{"compound": "Ca3Hf5Zr2N10", "space_group": "C2/m", "method": "DFT-r2SCAN", "formation energy [eV per atom]": -1.86}
{"compound": "Pt2In3Pb", "space_group": "Pn-3m", "method": "DFT-PBEsol", "formation energy [eV per atom]": -0.37}
{"compound": "LiZn2BS4", "space_group": "Pmc2_1", "method": "DFT-r2SCAN", "shear modulus [GPa]": 38, "Young's modulus [GPa]": 97}
{"compound": "NdMg35B72", "space_group": "P6/mmm", "method": "DFT-r2SCAN", "density [g/cm³]": 2.82, "states at Fermi level [per eV per atom]": 0.228}
{"compound": "Pd5Pt4Bi", "space_group": "I4/mmm", "method": "DFT-r2SCAN", "shear modulus [GPa]": 46, "Young's modulus [GPa]": 129}
{"compound": "Pr2Ti3O8Cl2", "space_group": "Pbcn", "method": "DFT-HSE06", "remark": "4f levels left out", "calculated least direct gap [eV]": 4.71}
{"compound": "SiS2", "space_group": "Pna2_1", "method": "r2SCAN+rVV10", "volume [Å³ per atom]": 21.5, "expt.": "SiS2 (I-42d): volume 21.34 Å³/atom (diffraction)"}
{"compound": "PtGaSi (111)", "space_group": "F-43m", "system": "sites: 2", "method": "RPA, on RPBE's structures", "adsorption energy of H in the RPA [eV]": -0.36, "adsorption energy of CO in the RPA [eV]": -0.18, "adsorption energy of H less that of CO in the RPA [eV]": -0.17}